| compound | symmetry | system | experiment | functional | volume [Å³ per atom] |
|---|---|---|---|---|---|
| 2H-BaMnO3 | P63/mmc | - | volume = 13.54 Å³/atom (diffraction) | PBEsol+U | 13.5 |
| Sn₂ZnNi | #164 | (0001) biaxial strain, ε = -1% | - | SevenNet-l3i5 (machine-learned potential) | 19.7 |
| ordered In₀.₅Ga₀.₅As | #8 | (001) biaxial strain, ε = -2% | - | PET-MAD-S 1.6 (machine-learned potential) | 24.8 |
| Nb2CAl MAX phase | P63/mmc | - | - | DFT-PBEsol | 14.3 |